## Sr3Y2Sb4 (space group Pmc21)
r2SCAN results
formation energy: -1.28 eV/atom

## Ni3ZnAs2 (space group P6/mmm)
r2SCAN results
shear modulus: 46 GPa
Young's modulus: 125 GPa

## MnP2 (space group Pnnm)
r²SCAN+rVV10 results
largest atomic moment: 1.61 μB
magnetisation: 0.00 T
size of the spin polarisation at Fermi level: 0.00 %
lead of parallel spins over the best other order: -41.8 meV per magnetic atom

## Cd2Sc2O5 (space group C2/m)
r2SCAN results
density: 5.59 g/cm³
energy above competing phases: 69 meV/atom
cohesive energy: 5.34 eV/atom

## Ca2TiVN4 (space group R-3m)
r2SCAN results
shear modulus: 137 GPa
Young's modulus: 334 GPa

## VO2 (space group Pmma)
r²SCAN+U results
bulk modulus: 236 GPa
observed: VO2 (monoclinic M1, P21/c): bulk modulus 194 GPa (single crystal, 300 K, single-crystal XRD equation of state)

## Mg3Sc2N4 (space group P-3m1)
r2SCAN results
volume: 12.0 Å³/atom

## MoSeF7 (space group P1)
r²SCAN+U+rVV10 results
calculated band gap: 3.91 eV

## ScV2O6 (space group Cm), start: r²SCAN+U
DFT (r²SCAN+U) results
band gap of the r2SCAN+U run from which G0W0 starts: 0.62 eV

## Gd5Ru2O12 (space group C2/m)
r2SCAN results
bulk modulus: 162 GPa

## LaTiVO6 (space group P-1), no spin
r2SCAN results
formation energy: -3.27 eV/atom

## GaAlBN3 (space group Cc)
r2SCAN results
net magnetic moment: 0.00 μB/atom